First-principles data

Task: estimate the WC result for ferrous sulfate (space group C2/c, no. 15).
Answer: net magnetization 0.7 μ_B/atom

Q: What does DFT-LDA give for Mo₃VSe₃Te₅ (space group P3m1, no. 156) (remark: doubtful: it includes the strain energy of another functional's geometry)?
A: The E_form is -0.4 eV/atom.

Q: What does MACE-MPA-0 (machine-learned potential) give for IrRh2Fe3Pd2 (space group Fmmm)?
A: The lowest zone-centre optic mode frequency (negative when imaginary) is 60.56 cm^-1.

Task: estimate the PET-OMAD-S (machine-learned potential) result for KTlCa₂Br₆ (space group R3, no. 146).
Answer: modulus of rigidity (Hill average) 7.37 GPa, Young's modulus (Voigt–Reuss–Hill average) 19.84 GPa, elastic stiffness coefficient c11 34.29 GPa, elastic stiffness coefficient c12 20.58 GPa, elastic stiffness coefficient c13 16.29 GPa and elastic stiffness coefficient c33 23.81 GPa

Q: What does r2SCAN meta-GGA give for AuSnBi (space group Cm, no. 8) (remark: doubtful: it includes the strain energy of another functional's geometry)?
A: The E_form is 0.0 eV/atom.

Task: estimate the r2SCAN+SOC result for CV₂ (space group P3̄m1, no. 164).
Answer: mean density of states in a window of roughly ±0.2 eV centred on E_F 0.417 states/eV per atom

Q: What does DFT (PBEsol) give for Cu4SnO5 (space group I4/m)?
A: The mean density of states in a window of roughly ±0.2 eV centred on E_F is 0.514 states/eV per atom.

Q: What does DFT-LDA give for gallium dibromide (space group C2/m, no. 12) (at 1.5 GPa)?
A: The m_e* is 0.28 m₀.

Task: estimate the DFT (PBEsol) result for Hf₃Zr₂CrN₆ (space group P2/m, no. 10) (-1% [100] uniaxial strain).
Answer: lattice parameter a 5.380 Å, unit-cell parameter b 3.166 Å, lattice constant c 7.737 Å, mass density 10.76 g/cm3, mean nearest-neighbour distance 2.184 Å and shortest N–neighbor distance in the first coordination shell 2.140 Å

Task: estimate the DFT (PBEsol) result for PdCu₄Ag₂In₂ (space group C2/m, no. 12) (remark: without LO-TO splitting).
Answer: highest phonon wavenumber at q = 0 (without LO–TO splitting) 192 cm^-1

Task: estimate the HSE06 hybrid DFT result for TaCo2 (space group Fd-3m).
Answer: mean density of states in a window of roughly ±0.2 eV centred on E_F 0.833 states/eV per atom, near-E_F spin polarization 11.37 % and largest atomic spin magnetic moment 1.516 μB

Q: What does HSE06 hybrid DFT give for Lu4AlSiNO8 (space group P21/c)?
A: The calculated bandgap energy is 5.1 eV.

Task: estimate the DFT-LDA result for Zr₃IrCoNiAl₃ (space group P6̄2m, no. 189).
Answer: calculated bandgap energy 0.0 eV

Q: What does DFT (PBEsol) give for Ir₈Fe (space group I4/mmm, no. 139)?
A: The mean density of states in a window of roughly ±0.2 eV centred on E_F is 0.929 states/eV per atom, the near-E_F spin polarization is 7.98 %, the modulus of rigidity (Hill average) is 226.9 GPa, the Young's modulus (Voigt–Reuss–Hill average) is 561.1 GPa, the elastic stiffness coefficient c11 is 685.0 GPa and the elastic stiffness coefficient c12 is 143.8 GPa.

Task: estimate the MS1 result for PtCu₆Ge (space group P6̄m2, no. 187).
Answer: average volume per atom 12 Å³ per atom

Q: What does HSE06+D3 give for C7H6Cl4N2O2 (space group Cc) (at 2 GPa) (remark: doubtful: two programs disagree under rVV10)?
A: The harmonic mean of the directional hole effective masses is 4.612 m₀.

When SrZnO2 (Pnma) is measured, the band gap is 3.95 eV (nanostructure, optical absorption edge).
Task: estimate the AM05 result for SrZnO2 (space group R-3m) (+2% biaxial strain in the (10-10) plane).
Answer: calculated bandgap energy 2.3 eV

Task: estimate the rMS-RPBEl result for Y₂BiS₂ (space group I4/mmm, no. 139).
Answer: average volume per atom 29 Å³ per atom

Q: What does r2SCAN+D3(BJ) give for C₆H₈B₂O₄ (space group P1̄, no. 2)?
A: The m_e* is 1.33 m₀.

Q: What does WC give for Sr₅La (space group P4/mmm, no. 123)?
A: The average volume per atom is 46 Å³ per atom.

Task: estimate the HSE06 hybrid DFT result for GaAl₄N₅ (space group I4/m, no. 87) (-4.5% [100] uniaxial strain).
Answer: calculated E_g (direct) 5.455 eV, harmonic mean of the directional hole effective masses 0.567 m₀, strain energy 24.80 meV/atom and uniaxial tensile stress (negative in compression) -22.28 GPa

Q: What does r2SCAN+D3(BJ) give for CH7P7Se4 (space group Pc)?
A: The average Se-site bond length (first coordination sphere) is 2.091 Å.

As measured, MnGe (P213) has a band gap of 0 eV (a metal, no gap).
Task: estimate the r2SCAN+rVV10 result for manganese monogermanide (space group P6/mmm, no. 191) (spin-paired calculation).
Answer: calculated bandgap energy 0.0 eV

Q: What does HSE12s give for AuCu4 (space group I4/mmm)?
A: The average volume per atom is 13 Å³ per atom.